La₂PdCuAl₄ (Amm2, no. 38) / PET-MAD-S 1.6 (machine-learned potential) / heat of formation: -0.64 eV atom⁻¹
CuO (R3m, no. 160) / PET-OMAD-S (machine-learned potential) / lowest zone-centre optic mode frequency (negative when imaginary): 47.79 cm-1
Li₂H₄O₂BrI (Pmm2, no. 25), -1% uniaxial strain along [001] / r²SCAN / volume: 14.2 Å³ per atom
InGaSbN (P4/nmm) / r²SCAN / lowest zone-centre optic mode frequency (negative when imaginary): -36.65 cm-1
K₂Sn₂Se₅O (P1, no. 1) / MACE-MPA-0 (machine-learned potential) / arithmetic mean of the Voigt and Reuss shear moduli: 5.30 GPa / aggregate Young's modulus Y (VRH): 14.06 GPa / Voigt-Reuss-Hill Poisson ratio ν_VRH: 0.327 / vL (polycrystal): 2.332 km s⁻¹ / shear sound speed (polycrystalline): 1.182 km s⁻¹ / θD from the mean sound velocity: 124.5 K
MgTaRuIr (F4̄3m, no. 216) / PET-OMAD-S (machine-learned potential) / vL (polycrystal): 5.157 km s⁻¹ / shear sound speed (polycrystalline): 2.844 km s⁻¹ / θD from the mean sound velocity: 383.2 K
In₂Ga₅P₃As₄ (R3m, no. 160) / r²SCAN / directional harmonic mean hole mass ⟨1/mh*⟩⁻¹: 0.146 m₀
ZnLaLuSiO₆ (R3, no. 146) / SevenNet-0 (machine-learned potential) / lowest zone-centre optic mode frequency (negative when imaginary): 108.0 cm-1
Y₂Ir₃Cu (R3̄m, no. 166) / r²SCAN / e-ph resistivity at 300 K (I ∥ ab): 38.60 micro-ohm cm / phonon contribution to the c-axis resistivity at 300 K: 37.52 micro-ohm cm / EPC constant λ: 0.542 / mean free path le of conduction electrons at 300 K: 3.450 nm
ordered SrSe₀.₅Te₀.₅ (R3̄m, no. 166) / r²SCAN / crystallographic density Dx: 4.631 g/cm^3 / average distance from each atom to its closest neighbor: 3.215 Å / lattice constant a: 4.586 Å / lattice parameter c: 22.55 Å / avg. NN distance at the Sr site (6 neighbors): 3.248 Å
Ca₂BiSbO₆ (R3̄, no. 148) / vdW-DF / volume: 15.4 Å³ per atom
ordered Mg₀.₅Zn₀.₅Se (R3m, no. 160) / PET-OMat-S (machine-learned potential) / B0: 49 GPa
Ta₃In (P4/mmm, no. 123), +1.2% biaxial strain in the (100) plane / HISS+SOC / calculated bandgap energy: 0.00 eV
Ti₃Mo₃Ge₂Si (P6̄2m, no. 189), -2% uniaxial strain along [0001] / PET-MAD-S 1.6 (machine-learned potential) / volume: 15.3 Å³ per atom
GaAl₂P₂As (P3m1, no. 156), +1% uniaxial strain along [11-20] / ωB97X / calculated smallest direct gap: 6.992 eV
rocksalt CaSe (Fm3̄m, no. 225), +1.5% uniaxial strain along [111] / LDA / calculated smallest direct gap: 2.661 eV [experiment: unstrained CaSe (Fm-3m): smallest direct gap = 4.9 eV]
CsRb2AsF6 (R3), on the lattice of CsRb2SbF6 / PBEsol / calculated bandgap energy: 4.69 eV
ordered Sr₀.₅Ca₀.₅AgCuSi₂ (C222, no. 21) / r²SCAN / electronic DOS in a window of about ±0.2 eV centered on the Fermi energy: 0.291 states/eV per atom
CsRhTe₂ (R3̄m, no. 166) / LDA / directional harmonic mean hole mass ⟨1/mh*⟩⁻¹: 0.929 m₀
YHOSe (P21/m), -3% biaxial strain in the (001) plane / PBEsol / volume: 15.7 Å³ per atom
La₃TeS₂ (P3̄m1, no. 164) / HSE06 / lowest zone-centre optic mode frequency (negative when imaginary): 83.11 cm-1
LuTlSSe (P-6m2) / optB88-vdW (remark: doubtful: the cell isn't fully relaxed) / heat of formation: -1.56 eV atom⁻¹
GaAuBi2 (R3m) / HSE06 / volume: 32.2 Å³ per atom
MnTe (Cmc21) / PBEsol+DMFT / long-time d-shell moment in the paramagnet (maximum over sites): 4.755 Bohr magnetons / largest instantaneous d-shell magnetic moment: 4.780 Bohr magnetons